Mn3 Si1 Ti2 (P6_3/mmc) by r2SCAN meta-GGA → DOS within ~0.4 eV of E_F 1.027 states/eV per atom
MgZrPtAg (F-43m), (110) surface, 9.3 Å film by HSE06 hybrid DFT → calculated bandgap energy 0.00 eV
C2 Hf4 N5 Zr3 (Cm), substitutional boron on the carbon site (next to 3 Hf and 3 Zr), 1-in-6 replacement by PET-OMAD-S (machine-learned potential) → substitution energy 1.18 eV
L12 TiPt3 (Pm-3m) by TM → DOS within ~0.4 eV of E_F 0.738 states/eV per atom
O3 W1 (P4/nmm) by PBEsol+U → calculated max. energy gap near E_F 0.568 eV, calculated gap between the highest occupied and lowest unoccupied levels 0.568 eV [observed: O3 W1 (phase not stated): band gap 2.8 eV (indirect, approximate)]
trigonal Na3InCl6(0001) surface (P-31c), 12.4 Å thin film by r2SCAN meta-GGA → surface formation energy 0.11 J/m^2
Al4 Ta1 Ti1 (I-4m2) by r²SCAN+D3(BJ) → DOS within ~0.4 eV of E_F 0.450 states/eV per atom
TiCr2 (Fd-3m), Ca substituting for Cr, 1 in 16 by DFT (PBEsol) → DOS within ~0.4 eV of E_F 0.954 states/eV per atom
As1 Lu12 P1 S8 (Amm2) by r²SCAN+rVV10 → volume per atom 20.1 Å^3/atom
Bi1 La2 Sb1 Sc1 Zr1 (Imm2) by r2SCAN meta-GGA → polycrystalline transverse sound velocity 2.037 km/s, elastic-constant Debye temperature T_D 219.9 K
Ge1 P1 (P-3m1), 2D form, 2 ML by r²SCAN+D3(BJ) → calculated lowest direct band-gap energy E_dir 1.889 eV [observed: bulk Ge1 P1 (C2/m): band gap 0.9 eV]
L12 Fe3Al (Pm-3m), Pd substituting for Fe, 8.33% Pd by DFT (PBEsol) → DOS within ~0.4 eV of E_F 0.745 states/eV per atom, spin polarization near the Fermi level -33.60 %, net spin magnetic moment per cell 25.18 μB, maximum spin magnetic moment on a single atom 2.340 μB
K1 O6 Ru2 Sc1(100) surface (Imm2), 5.6 Å thin film by BEEF-vdW (remark: doubtful: it includes the strain energy of another functional's geometry) → surface formation energy 0.70 J/m^2
Nb2MoGa2 (P4/mbm) by r²SCAN+SOC (remark: doubtful: it includes the strain energy of another functional's geometry) → ΔH_f -0.34 eV/atom
Zn2GeO4 (R-3), neutral Ge vacancy, 42-atom cell by r²SCAN+D3(BJ) → net spin magnetic moment per cell 2 μB, maximum spin magnetic moment on a single atom 0.720 μB
Se1 Ti2(100) surface (C2/m), 6.9 Å thin film by HSE06 hybrid DFT → DOS within ~0.2 eV of E_F 0.515 states/eV per atom
Al1 Co2(100) surface (Cmmm), 8.0 Å thin film by DFT (PBEsol) → work function Φ 4.96 eV
Al2 C2 V3 W1 (P3m1), substitutional niobium on the vanadium site (site 3 of 3), 1-in-12 replacement by r2SCAN meta-GGA → DOS within ~0.4 eV of E_F 0.542 states/eV per atom
Ga3 In3 N8 Sc2 (Cm) by optPBE-vdW → calculated max. energy gap near E_F 1.193 eV, calculated gap between the highest occupied and lowest unoccupied levels 1.193 eV
Ge2SbSe3 (P21/m) by DFT-LDA → calculated bandgap energy 0.00 eV
La1 O6 Sr1 Ti2 (I-42m), neutral lanthanum-on-titanium antisite, supercell of 40 atoms by DFT (PBEsol) → DOS within ~0.4 eV of E_F 0.225 states/eV per atom
Br1 I3 Na4 (Pm-3m) by DFT (PBEsol) → calculated max. energy gap near E_F 3.652 eV, calculated gap between the highest occupied and lowest unoccupied levels 3.652 eV
Mo1 Nb6 Ru1 (I4/mmm) by DFT-LDA (remark: doubtful: it includes the strain energy of another functional's geometry) → ΔH_f -0.14 eV/atom
Ga1 La1 O1 Se2 (Pca2_1) by GW (G₀W₀@r²SCAN) → calculated max. energy gap near E_F 2.805 eV, calculated gap between the highest occupied and lowest unoccupied levels 2.805 eV